Compound; Symmetry; System; Method; Result; experiment
InI; P6₃/mmc, No. 194; -; PET-OMAD-S (machine-learned potential); volume 49.5 Å^3/atom; InI (Cmcm): volume = 37.20 Å³/atom (diffraction)
Zn₅Mg₂O₇; Cm, No. 8; +2.4% isotropic strain within the (001) plane; DFT (PBEsol); "hole effective mass (harmonic mean over directions) 0.654 m_0; energy difference ΔE with respect to the unstrained lattice 9.291 meV per atom; average in-plane stress (tensile positive) 5.395 GPa"; -